Calculated properties

| Crystal | Symmetry | System | Theory | Remark | Result | observed |
|---|---|---|---|---|---|---|
| TiCa6O8 | Fm-3m, no. 225 | - | PBEsol | without LO-TO splitting | highest phonon wavenumber at q = 0 (without LO–TO splitting) 575 cm⁻¹ | - |
| CoNiBr4 | - | sheet, +2.25% biaxial strain in its plane | LDA | - | magnetization M 0.80 μB/atom | - |
| NiHg | Pm-3m | - | SCAN | - | electronic DOS in a window of about ±0.2 eV centered on the Fermi energy 0.568 states/eV per atom; ⟨v_F⟩ 5.751 10⁵ m/s | - |
| Sn2Ga2Ni3 | Cm, no. 8 | - | r²SCAN+rVV10 | - | electronic DOS in a window of about ±0.2 eV centered on the Fermi energy 0.453 states/eV per atom | - |
| InN | P-6m2 | - | r²SCAN+rVV10 | - | calculated E_gap 0.00 eV | InN (P63mc): band gap 0.7 eV (photoluminescence) |
| CuGa2 | Fm-3m, no. 225 | - | PET-OMat-S (machine-learned potential) | - | average volume per atom 16.5 Å³ per atom | CuGa2 (P4/mmm): volume 15.59 Å³/atom (diffraction) |
| monoclinic CoGe | C2/m | +4.5% biaxial strain in the (001) plane, other dimensions held | PBE | - | calculated E_gap 0.00 eV | unstrained CoGe (P213): band gap 0 eV (metallic, no gap) |
| P2TeSe | R-3m | - | optB88-vdW | - | bulk modulus B 69 GPa | - |
| GaAuSSe | - | two-dimensional crystal, cell parameters taken from InGaSSe | r²SCAN+D3(BJ) | - | calculated E_gap 0.00 eV | - |
| GeGa2Te4 | R3m, no. 160 | - | rev-vdW-DF2 | - | formation energy from the elements -0.17 eV per atom | - |
| NiFeKF5 | Imma, no. 74 | - | PBE+U | - | highest spin magnetic moment among all atomic sites 3.780 Bohr magnetons | - |
| Bi6PbSe10 | R-3m, no. 166 | - | PBE+D3(BJ) | - | average volume per atom 28.2 Å³ per atom | - |
| alpha-K2CO3 | P63/mmc, no. 194 | +1.5% uniaxial deformation along [0001] | SevenNet-0+D3(BJ) (machine-learned potential) | - | strain energy 0.207 meV/atom; axial stress under uniaxial loading (tensile positive) 0.267 GPa | - |
| Co3Ti3Ge2Si | P-6, no. 174 | - | PBEsol | - | formation energy from the elements -0.73 eV per atom | - |
| NbScO4 | I-4m2, no. 119 | - | PBE | - | directionally averaged hole effective mass (harmonic mean) 1.786 m₀ | - |
| GeS2 | - | sheet, +3% uniaxial strain in its plane, at right angles to a shortest lattice vector, other dimensions held | HSE06@PBE | - | calculated E_g^dir 2.589 eV | - |
| CoFeLa2O6 | P-1, no. 2 | - | PBEsol | doubtful: the gap is so narrow that the bands may be inverted | directionally averaged hole effective mass (harmonic mean) 0.455 m₀ | - |
| BiFeSrBaO6 | F-43m, no. 216 | 8 GPa | PBEsol | not the ground state; doubtful | electronic DOS in a window of about ±0.2 eV centered on the Fermi energy 0.235 states/eV per atom; degree of spin polarisation around E_F -82.58 % | - |
| ordered Ge0.5Si1.5C3 | Cm, no. 8 | under biaxial strain of +2.4% in the (010) plane | r2SCAN | - | lattice constant a 16.76 Å; b 2.724 Å; unit cell dimension c 4.520 Å; ρ_calc 3.799 g/cm³; average nearest-neighbor distance ⟨d_NN⟩ 1.739 Å; minimum first-shell distance around C 1.562 Å | - |
| Fe4P | Pm-3m, no. 221 | - | LDA | - | c12 57.22 GPa; c44 -4.57 GPa; highest spin magnetic moment among all atomic sites 3.142 Bohr magnetons | - |
| CuAl2-type CrSb2 | I4/mcm | spins alternating (100) planes | PBEsol | - | electronic DOS in a window of about ±0.4 eV centered on the Fermi energy 0.800 states/eV per atom; highest spin magnetic moment among all atomic sites 1.571 Bohr magnetons; energy relative to the FM-initialized state 48.35 meV per Cr atom | CrSb2 (orthorhombic marcasite, Pnnm): ordered moment 1.9 μB (for Cr, neutron diffraction) |
| Mo2WNbS8 | Pmm2, no. 25 | +2.4% uniaxial deformation along [100] | rev-vdW-DF2 | - | electronic DOS in a window of about ±0.4 eV centered on the Fermi energy 0.299 states/eV per atom; strain energy 5.896 meV/atom; axial stress under uniaxial loading (tensile positive) 4.423 GPa | - |
| ZnGeN2 | Ima2 | - | vdW-DF-cx | - | electronic DOS in a window of about ±0.2 eV centered on the Fermi energy 0.097 states/eV per atom | - |
| PtMoS4 | P-6m2 | - | GFN1-xTB (tight binding) | doubtful: it relaxed to a cell whose proportions differ from the given one's by over 8% | lowest optical phonon frequency at Γ (imaginary shown as negative) -114.4 cm⁻¹ | - |